First-principles data

orthorhombic CuLuS2 [#62] / r²SCAN / calculated density 6.38 g/cm3 / formation energy ΔEcp relative to the most competing phases -16 meV/atom / cohesion energy 5.09 eV atom⁻¹
FeTi2O5 [Cmcm] / r²SCAN / maximum local magnetic moment 3.40 Bohr magnetons / spontaneous magnetization 0.00 T / energy by which FM order is favored over the best competing order -31 meV per magnetic atom
Cd3BeTe4 [P-43m] / HSE06 / formation energy E_f of the most favorable swap defect between two different elements 0.02 eV
cubic InAg2Dy [#225] / r²SCAN / compression modulus 88 GPa
quadruple perovskite Cr4Cu3LaO12 / r²SCAN / maximum local magnetic moment 2.11 Bohr magnetons / spontaneous magnetization 0.00 T / energy by which FM order is favored over the best competing order -158 meV per magnetic atom; vs measured: ordered moment 1.6 μB (for Cr, 5 K, neutron powder diffraction)
cubic OsMo15 [#221] / r²SCAN / formation energy from the elements 0.0 eV atom⁻¹
Cu2CdGeSeS3 [Cm], interstitial Ni / r²SCAN, against HSE06's band edges / depth of the donor charge transition level from the CBM 0.96 eV / deepest defect level measured from the nearest band edge 0.45 eV
orthorhombic AlFeNb [#38], (011)-oriented surface / r²SCAN / γ_surf 2.4 J m⁻²